DFT results

Task: estimate the DFT-PBE result for YScInN₃ in I4mm.
Answer: stiffness matrix element C13 113.9 GPa, stiffness matrix element C33 231.4 GPa, stiffness matrix element C44 110.7 GPa, Voigt-Reuss-Hill Poisson ratio ν_VRH 0.243, polycrystalline P-wave velocity 6.948 km s⁻¹ and isotropic aggregate V_S 4.047 km s⁻¹

Task: estimate the optB86b-vdW result for substitutional Si (Si_Ge) in α-Ge (1-in-32 replacement) (remark: doubtful: it includes the strain energy of another functional's geometry).
Answer: substitution energy E_sub 0.10 eV

Task: estimate the PBEsol+D3(BJ) result for a 2D sheet of CuSnO₂ in P4mm (2 layers thick) (remark: doubtful).
Answer: density of states within about 0.2 eV of the Fermi energy 0.334 states/eV per atom

Task: estimate the DFT-PBEsol result for S substituting for N in WMoN2 in P63/mmc (1 in 16).
Answer: substitution energy E_sub 2.33 eV

Experiment gives bulk KCl (Fm-3m) a band gap of 8.69 eV.
Q: What does HSE06@PBE give for the B2 KCl(110) surface (13.6 Å thin film)?
A: The calculated E_g is 5.46 eV.

Task: estimate the revPBE result for the layered alpha-LiAlO₂(112̄0) surface (4.2 Å thin film) (remark: doubtful: it includes the strain energy of another functional's geometry).
Answer: specific surface energy 2.22 J/m^2

Q: What does PBE+D3(BJ) give for the Al₅PAs₃Sb(010) surface in Imm2 (4.1 Å thin film)?
A: The ionization energy is 4.99 eV.

As measured, La2O2S (P-3m1) has a formation enthalpy of -3.573 eV/atom (powder, average of compiled experimental values).
Task: estimate the MACE-MPA-0+D3(BJ) (machine-learned potential) result for hexagonal La₂O₂S.
Answer: ΔE_f -3.39 eV atom⁻¹

Q: What does DFT-PBE give for HfTi2N3 in P-3m1?
A: The density of states within about 0.2 eV of the Fermi energy is 0.366 states/eV per atom, the Hill shear modulus is 170.5 GPa, the modulus of elasticity (Hill average) is 420.3 GPa, the stiffness matrix element C11 is 475.6 GPa, the stiffness matrix element C12 is 129.6 GPa and the stiffness matrix element C13 is 171.7 GPa.

Q: What does DFT-PBE give for a (110)-oriented film of Hf₂PtCu (~9 Å thick, outermost Cu replaced by Au)?
A: The density of states within about 0.2 eV of the Fermi energy is 0.848 states/eV per atom.

Q: What does PET-MAD-S 1.6 (machine-learned potential) give for a neutral Y vacancy (V_Y) in tetragonal YC₂ in I4/mmm (supercell of 24 atoms, under carbon-rich conditions)?
A: The E_f is 3.85 eV.

Task: estimate the DFT-PBEsol result for the (10-10) surface of Mg2SnS3 in P-3m1 (13.1 Å film).
Answer: conduction band minimum below the vacuum level 3.23 eV